Q: What does vdW-DF-cx give for Sr2RhO4 (space group I4/mmm)?
A: The net magnetization is 0.07 Bohr magnetons per atom.

Task: estimate the DFT (LDA) result for NaFeO2 (space group R-3m) (-0.8% uniaxial strain along [0001]).
Answer: net magnetization 0.25 Bohr magnetons per atom

Q: What does DFT-r2SCAN give for FeCoPtNi (space group Pmmm)?
A: The net magnetization is 1.48 Bohr magnetons per atom.
Measurements on Fe0.25Co0.25Ni0.25Pt0.25 (alloy, Fm-3m) find a saturation moment per atom of 1.456 μB (50 K, isothermal magnetization curve).

Q: What does PW91 give for MnZnTiO$_4$ (space group Imma)?
A: The net magnetization is 0.70 Bohr magnetons per atom.

Q: What does WC give for rhombohedral bismuth ferrite (space group R3c) (under 10 GPa)?
A: The net magnetization is 0.00 Bohr magnetons per atom.
In experiments on BiFeO3 (perovskite), the saturation moment per atom is 0.01 μB (in a saturating field, 5 K, weak ferromagnetism of canted antiferromagnet, epitaxial film, SQUID magnetometry).

Q: What does LDA (VWN) give for Fe$_2$AlB$_2$ MAB phase?
A: The net magnetization is 0.48 Bohr magnetons per atom.
As measured, Fe2AlB2 (Cmmm) has a saturation moment per atom of 0.5 μB (orthorhombic AlFe2B2 type, powder, SQUID magnetometry).

Task: estimate the SCAN result for VSSe (space group P6$_3$mc) (lattice parameters set to SnSSe values).
Answer: net magnetization 0.34 Bohr magnetons per atom

Q: What does r2SCAN+rVV10 give for RhCo3 (space group P-6m2)?
A: The net magnetization is 0.00 Bohr magnetons per atom.